First-principles data

[TASK] MgIn2S4 (I-42m): computed E_g^dir = 3.125 eV
[hybrid DFT (HSE06)] YPb2NbO6 (C2/m): computed E_g^dir = 3.240 eV
[hybrid DFT (HSE06)] CdHgTe2 (R3m): computed E_g^dir = 0.518 eV
[hybrid DFT (HSE06)] B2PAs (P-4m2), pressurized to 8 GPa: computed E_g^dir = 1.971 eV
[hybrid DFT (HSE06)] CaSiP2O8 (C2/m): computed E_g^dir = 7.802 eV
[rVV10] HfSSe (P3m1), -0.8% biaxial strain in the (0001) plane: computed E_g^dir = 0.930 eV
[optB88-vdW] β-Ge3N4, pressurized to 15 GPa: computed E_g^dir = 2.688 eV
[hybrid DFT (HSE06)] Cu2GaBS4 (I-4): computed E_g^dir = 3.102 eV
[hybrid DFT (HSE06)] BN (F-43m): computed E_g^dir = 10.63 eV [observed: BN (hexagonal (layered), P63/mmc): smallest direct gap = 6.42 eV (film, 300 K, photocurrent excitation spectroscopy)]
[hybrid DFT (HSE06)] K2ZrCl2I4 (C2/m): computed E_g^dir = 2.764 eV, hole conductivity effective mass (directional harmonic mean) = 1.060 m_0
[hybrid DFT (HSE06)] GaAl2BN4 (I-42m), -1% (001) biaxial strain: computed E_g^dir = 4.436 eV
[HISS] InAl2GaAs2Sb2 (Pm): computed E_g^dir = 1.000 eV
[r²SCAN+rVV10] AlGeTe3 (P-31m): computed E_g^dir = 1.475 eV
[DD-r²SCANH] half-Heusler NbIrSn, -0.8% (001) biaxial strain: computed E_g^dir = 1.523 eV
[revM06] Fr2NbSeI5 (I4mm): computed E_g^dir = 3.256 eV
[hybrid DFT (HSE06)] RbO2Cl (Cmcm), on the lattice of KO2Cl: computed E_g^dir = 4.706 eV